First-principles data

We ran rVV10 on OSn [Pmn2$_{1}$] (at 2 GPa) and found that its calculated energy band gap is 1.27 eV. In the lab, OSn (P4/nmm) at ambient pressure shows a band gap of 0.7 eV.
We ran HSE06@PBE on La2O2Se [P-3m1] (-1% uniaxial strain along [0001]) and found that its calculated energy band gap is 3.71 eV.
When Hf$_{2}$PtS$_{8}$Sn [P2/m] (uniaxial strain ∥ [100]: -1.6%) is calculated with PBE+D3(BJ), the calculated energy band gap is 0.68 eV.
We ran PBE0@PBE on BrCl$_{5}$Na$_{6}$ [Cmmm] and found that its calculated energy band gap is 6.81 eV.
We ran PBE on Co$_{2}$MnRuSn$_{2}$ [P$\bar{3}$m1] and found that its calculated energy band gap is 0.00 eV.
We ran LDA on Zr4AlInN2 [P-6m2] and found that its calculated energy band gap is 0.00 eV.
When NTa [I4$_{1}$md] (-2% isotropic strain within the (001) plane) is calculated with r2SCAN, the calculated energy band gap is 0.64 eV. Measurements on unstrained NTa (ε, hexagonal B35) find a band gap of 0 eV (a metal, no gap).
When c-BN is calculated with PBE0, the calculated energy band gap is 6.62 eV. Experiment gives BN (F-43m) a band gap of 6.36 eV (zincblende, 298 K).
When MoSSe [P-6m2] (+4.5% shear strain between [1-100] and [0001]) is calculated with GW (G0W0 from PBE), the calculated energy band gap is 1.10 eV. As measured, MoSSe (P3m1) has a band gap of 1.96 eV (film, 1 layer, 13 K, scanning tunnelling spectroscopy).
We ran MS2 on GeO$_{4}$Zr [P$\bar{4}$m2] and found that its calculated energy band gap is 1.45 eV.
When cubic perovskite AlBiO3 [Pm-3m] (at 5 GPa) is calculated with AM05, the calculated energy band gap is 1.62 eV.
When CsPbClBr2 [P4/mmm] (-4.5% uniaxial strain along [100]) is calculated with PBE+D3(BJ), the calculated energy band gap is 1.19 eV. When unstrained CsPbClBr2 (alloy, Pnma) is measured, the band gap is 2.59 eV.